Simulation summary

PET-OMat-S (machine-learned potential) run on Ti₂NbPt₃ in Amm2, No. 38 finished: atomic volume = 16 A^3/atom
HISS run on Nb₆WPd in I4/mmm, No. 139 finished: atomic volume = 17 A^3/atom
PBEsol run on SrPbHf2O6 in Pmma, Pmma order with 67% unlike pairs finished: atomic volume = 14 A^3/atom
MS1 run on MgPd₅Cd₂ in I4/mmm, No. 139 finished: atomic volume = 16 A^3/atom
r²SCAN run on Cs₂KHSe₂O₈ in C2/m, No. 12 finished: atomic volume = 18 A^3/atom
r²SCAN run on ordered CuIn₀.₅Al₀.₅Se₂ in Aem2, No. 39 finished: atomic volume = 23 A^3/atom
BLYP run on cubic BaZrO₃, P4/mbm symmetry prior to optimization finished: atomic volume = 16 A^3/atom; vs experiment: volume 14.73 Å³/atom (diffraction)
r2SCAN-L run on B2PAs in R3m, +2.4% biaxial strain in the (10-10) plane finished: atomic volume = 13 A^3/atom
WC run on CaCuO₂ in P4/mmm, No. 123 finished: atomic volume = 12 A^3/atom
PBEsol run on Hg2Cd6S7Se in P3m1 finished: atomic volume = 25 A^3/atom
PET-OMat-S (machine-learned potential) run on Cs₂InBiBr₆ in Fm-3m, No. 225, under biaxial strain of +1% in the (001) plane finished: atomic volume = 44 A^3/atom
r²SCAN run on LaIrPdSb₂ in P4/nmm, No. 129 finished: atomic volume = 22 A^3/atom
r²SCAN run on ordered Zr₀.₅Ti₀.₅N in C2, No. 5 finished: atomic volume = 11 A^3/atom
PBEsol run on Ti₃GaN₂ in P6₃/mmc, No. 194 finished: atomic volume = 12 A^3/atom
r²SCAN run on Ni₄Au₂CuAgPb₈ in C2/m, No. 12, at a pressure of 3 GPa finished: atomic volume = 21 A^3/atom
rVV10 run on CH₆N₃O₄Re in P-1, No. 2, at a pressure of 6 GPa finished: atomic volume = 9 A^3/atom; vs experiment: CH6N3O4Re (P-1) at ambient pressure: volume 10.30 Å³/atom (100 K, diffraction)